C₁₉H₁₄F₆N₂ in #2 | PET-MAD-S 1.6+D3(BJ) (machine-learned potential) | cell volume per atom: 10.1 Å³ per atom; vs measured: volume = 10.38 Å³/atom (90 K, diffraction)
SrNi2Ga2 in P4/nmm | HSE06 | formation energy: -0.38 eV per atom
SrLa₂S₂F₄ in #139 | PBEsol (remark: without LO-TO splitting) | highest Γ-point phonon frequency: 378 cm^-1
ordered W₀.₅Mo₀.₅O₃ in #65 | TPSS (remark: doubtful: the gap is so narrow that the bands may be inverted) | harmonic average of the effective mass of holes over crystal directions: 1.942 m_e